Computed values

Mg₂Zn₃SSe₄ [R3m], +0.8% equibiaxial strain in (101̄0) | PET-OMat-S (machine-learned potential) (remark: without LO-TO splitting) | highest optical phonon frequency at Γ: 321 cm-1
Mg₄BiPN₆ [Cm] | DFT (r2SCAN) (remark: without LO-TO splitting) | highest optical phonon frequency at Γ: 917 cm-1
CdLaAuGa [F4̄3m] | DFT-PBEsol (remark: without LO-TO splitting) | highest optical phonon frequency at Γ: 150 cm-1
MgCoGe [P4/nmm] | DFT (r2SCAN) (remark: without LO-TO splitting) | highest optical phonon frequency at Γ: 300 cm-1
Y6Co4NiPd [I4/mmm], +2.4% uniaxial strain along [100], other dimensions held | PET-OMat-S (machine-learned potential) (remark: without LO-TO splitting) | highest optical phonon frequency at Γ: 190 cm-1
TiNbAl [P6₃/mmc] | MACE-MPA-0 (machine-learned potential) (remark: without LO-TO splitting) | highest optical phonon frequency at Γ: 348 cm-1
zinc-blende InP [F4̄3m], +5.4% [001]/[110] shear strain | hybrid DFT (HSE06) (remark: without LO-TO splitting) | highest optical phonon frequency at Γ: 305 cm-1 [observed: unstrained InP (zinc blende, F-43m): highest zone-centre phonon = 305 cm⁻¹ (single crystal, 300 K, Raman scattering)]
Pb₂CaSbBr₂Cl [P4/mmm] | DFT-PBEsol (remark: without LO-TO splitting) | highest optical phonon frequency at Γ: 200 cm-1
fluorite-type PtIn₂, +2.25% uniaxial strain parallel to [110] | HSE03+SOC (remark: without LO-TO splitting) | highest optical phonon frequency at Γ: 140 cm-1
ZrTi₃N₂ [Imma] | hybrid DFT (HSE06) (remark: without LO-TO splitting) | highest optical phonon frequency at Γ: 647 cm-1
CaHfIrAl [F-43m] | PET-OMat-S (machine-learned potential) (remark: without LO-TO splitting) | highest optical phonon frequency at Γ: 301 cm-1
Sr2NbO4 [I4/mmm], +2% uniaxial strain along [110], other dimensions held | MACE-MPA-0 (machine-learned potential) (remark: without LO-TO splitting) | highest optical phonon frequency at Γ: 526 cm-1